ε-TiH2 in I4/mmm, (001) plane strained biaxially by -0.8%
functional: r²SCAN
lowest optical phonon at the zone centre (negative if imaginary): 1096 cm⁻¹

rhombohedral Li2CoMn3O8 in R-3m
functional: DFT-LDA
largest spin moment on one atom: 2.486 μB

tetragonal CoCu2In in P4mm
functional: PET-OMat-S (machine-learned potential)
bulk modulus: 121 GPa

In2GaAlS6 in P-6m2
functional: PBE+D3
remark: doubtful: it includes the strain energy of another functional's geometry
energy of formation: -0.70 eV per atom

hexagonal CdIn2SnO6 in P-6m2
functional: SCAN
calculated band gap: 0.00 eV

tetragonal LaYAl2O6 in P4/mmm, strained +0.75% in shear between [110] and [001]
functional: GGA-PBE
mean distance to the nearest neighbour: 2.036 Å
shortest distance from La to its first shell of neighbours: 2.667 Å
longest distance from La to its first shell of neighbours: 2.696 Å

monoclinic Rb2PNO6 in Pm
functional: GGA-PBEsol
density: 2.679 g/cm³
mean distance to the nearest neighbour: 1.664 Å
lattice constant a: 4.817 Å
lattice constant b: 5.775 Å
lattice constant c: 7.251 Å
β of the conventional cell: 106.5 °

trigonal ScAlN2 in P3m1
functional: r²SCAN
volume: 12.3 Å³ per atom

trigonal K3Sb2Cl9 in P321
functional: GGA-PBEsol
volume: 32.0 Å³ per atom

orthorhombic Gd2Pt3Ge2 in Pbam
functional: PBE+U
largest spin moment on one atom: 6.890 μB

trigonal LaBiAl2O6 in P-3m1
functional: MACE-MPA-0+D3(BJ) (machine-learned potential)
elastic constant C44: 108.6 GPa
Poisson's ratio (Hill average): 0.414

hexagonal close-packed Tl
functional: PW91
remark: doubtful: the k-mesh, or the interpolation on it, may be too coarse
volume: 30.9 Å³ per atom
measured: volume = 28.57 Å³/atom (297 K, diffraction)